BiSbTe<sub>3</sub> [R3m], nanosheet, 1-layer-thick film / RPBE+D3 / electron affinity: 3.9 eV
PtNiGe<sub>2</sub> [Pmc2<sub>1</sub>] / PBE / density of states within about 0.2 eV of the Fermi level: 0.285 states/eV per atom
MgAgAs-type YAuPb / rev-vdW-DF2 / density of states within about 0.2 eV of the Fermi level: 0.084 states/eV per atom
α-NaS(10-10) slab, 17.7 Å thick film / HSE06@PBE / electron affinity: 3.0 eV
InGa3Se4 [Cm], sheet, 1 layer / LDA (remark: doubtful) / ionization potential: 5.8 eV
stishovite (SiO2) [P42/mnm], (110) surface, 5.9 Å film / PBE+D3(BJ) / calculated smallest direct gap: 4.159 eV [experimental value: bulk SiO2 (P42/mnm): optical gap = 8.75 eV (single crystal, 290 K, optical absorption threshold)]
WMo2TaCN3 [No. 156] / r²SCAN / formation energy: -0.5 eV/atom
AuIn<sub>2</sub> [Fm-3m], Si incorporated on the In sublattice, site fraction 1/16 / PBEsol / density of states within about 0.4 eV of the Fermi level: 0.323 states/eV per atom
Cd<sub>2</sub>Al<sub>5</sub> [I4/mmm], Ag incorporated on the Cd sublattice, site fraction 1/10 / revPBE+D3(BJ) / density of states within about 0.4 eV of the Fermi level: 0.363 states/eV per atom
LaFeSi [P4/nmm] / PBE / lattice constant a: 4.091 Å / lattice constant c: 7.218 Å [experimental value: a = 4.11, c = 7.16 Å (tetragonal layered 111-type, powder X-ray diffraction)]
cubic perovskite CdCsF3 [No. 221] / PBE / calculated widest gap near the Fermi level: 3.348 eV / calculated gap between filled and empty levels: 3.348 eV
ordered Ga<sub>0.2</sub>Al<sub>0.8</sub>As [Imm2], neutral As monovacancy (next to 2 Al and 2 Ga), 30-atom supercell, referenced to the pure elements / PET-OMat-S (machine-learned potential) / formation energy: 3.4 eV
ordered Hg<sub>0.5</sub>Zn<sub>0.5</sub>F<sub>2</sub>(100) slab [Cmmm], 10.5 Å thick film / PBEsol+D3(BJ) / calculated smallest direct gap: 2.061 eV
Ga<sub>2</sub>S<sub>2</sub>Te [I4<sub>1</sub>md], Zn incorporated on the Ga sublattice, 25% Zn doping / PBEsol0 / calculated gap between filled and empty levels: 0.000 eV / net spin moment of the cell: 0.926 μB / largest spin moment on one atom: 0.419 μB
BaSrZr2O6 [Pmm2] / PBEsol / highest zone-centre vibration of the computed cell: 791.9 cm⁻¹
Ta2Pt2S6TeSe, sheet / r²SCAN / density of states within about 0.4 eV of the Fermi level: 0.416 states/eV per atom